Simulation summary

| Crystal | Space group | Theory | Remark | Highest Γ-point phonon frequency [1/cm] | experiment |
|---|---|---|---|---|---|
| MnSrGe$_2$O$_6$ | C2/c, No. 15 | r²SCAN+U | without LO-TO splitting | 825 | - |
| Ga$_6$Ba$_4$O$_{12}$S | I-43m, No. 217 | r2SCAN meta-GGA | without LO-TO splitting | 826 | - |
| Mg$_2$MoO$_4$ (magnesium molybdenum oxide) | P4$_1$22, No. 91 | r²SCAN+U | without LO-TO splitting | 700 | - |
| C$_2$H$_9$Ag$_2$N$_2$S$_3$Sb | Pc, No. 7 | r²SCAN+rVV10 | without LO-TO splitting | 3428 | - |
| MnGe2F6 | P21/c | r²SCAN+U | without LO-TO splitting | 548 | - |
| breathing pyrochlore Cr$_4$InCuS$_8$ | - | r2SCAN meta-GGA | without LO-TO splitting | 402 | - |
| CePO4 | P21/c | r²SCAN+U | without LO-TO splitting | 1087 | highest zone-centre phonon = 1091 cm⁻¹ (monoclinic (monazite type), powder, infrared spectroscopy) |
| BaZnBe$_2$B$_2$O$_6$F$_2$ | P-3, No. 147 | r2SCAN meta-GGA | without LO-TO splitting | 1254 | - |
| AgSbSO2F6 | P21/c | r2SCAN meta-GGA | without LO-TO splitting | 1326 | - |
| HoCu3Fe4O12 | Im-3 | r²SCAN+U | without LO-TO splitting | 612 | - |
| La5InS8 | I-4 | r2SCAN meta-GGA | without LO-TO splitting | 278 | - |
| Ca$_2$TaWN$_5$ (calcium tantalum tungsten nitride) | Cmc2$_1$, No. 36 | r2SCAN meta-GGA | without LO-TO splitting | 937 | - |
| Sr$_2$Hf$_3$S$_8$ (strontium hafnium sulfide) | C2/m, No. 12 | r²SCAN+rVV10 | without LO-TO splitting | 363 | - |
| Ho$_2$ZrS$_5$ (holmium zirconium sulfide) | Pnma, No. 62 | r2SCAN meta-GGA | without LO-TO splitting | 366 | - |
| Sn$_3$PS$_4$F$_3$ | R3, No. 146 | r2SCAN meta-GGA | without LO-TO splitting | 539 | - |
| Ba2Ti3Se8 | C2/m | r²SCAN+rVV10 | has imaginary modes; without LO-TO splitting | 292 | - |
| Mn-Fe compound MnFe$_{15}$ | Pm-3m, No. 221 | r2SCAN meta-GGA | without LO-TO splitting | 307 | - |
| CaGeIrO$_6$ | P-31c, No. 163 | r2SCAN meta-GGA | without LO-TO splitting | 731 | - |
| Nb$_{10}$Si$_6$C | P-31m, No. 162 | r2SCAN meta-GGA | without LO-TO splitting | 563 | - |
| La$_2$BiInO$_7$ (lanthanum bismuth indium oxide) | Imma, No. 74 | r2SCAN meta-GGA | without LO-TO splitting | 645 | - |
| Magnéli phase Ti$_8$O$_{15}$ | - | r²SCAN+U | without LO-TO splitting | 805 | - |
| Ca$_2$Fe$_2$O$_7$ (calcium iron oxide) | Imma, No. 74 | r²SCAN+U | without LO-TO splitting | 649 | - |
| Ca2H3Br | P-3m1 | r2SCAN meta-GGA | without LO-TO splitting | 1085 | - |
| Mg$_3$BN$_3$ | P6$_3$/m, No. 176 | r2SCAN meta-GGA | without LO-TO splitting | 1002 | - |
| ScNbIr₂Bi₂ | Pmn2₁ | r2SCAN meta-GGA | without LO-TO splitting | 244 | - |
| Heusler GaZrNi$_2$ | Fm-3m, No. 225 | r2SCAN meta-GGA | without LO-TO splitting | 226 | - |
| ADP (NH$_6$PO$_4$) | I-42d, No. 122 | r2SCAN meta-GGA | has imaginary modes; without LO-TO splitting | 3294 | - |
| Mg2ScPN4 | Pmn21 | r2SCAN meta-GGA | without LO-TO splitting | 897 | - |
| CrMn$_2$Se$_3$S | Cm, No. 8 | r2SCAN meta-GGA | without LO-TO splitting | 307 | - |
| C$_2$H$_3$KS$_3$ | P2$_1$/c, No. 14 | r²SCAN+rVV10 | without LO-TO splitting | 3121 | - |
| CaMg$_2$ZnF$_8$ (calcium magnesium zinc fluoride) | Cmmm, No. 65 | r2SCAN meta-GGA | without LO-TO splitting | 507 | - |
| Ba2Co(AsO4)2 | P-1 | r²SCAN+U | without LO-TO splitting | 851 | - |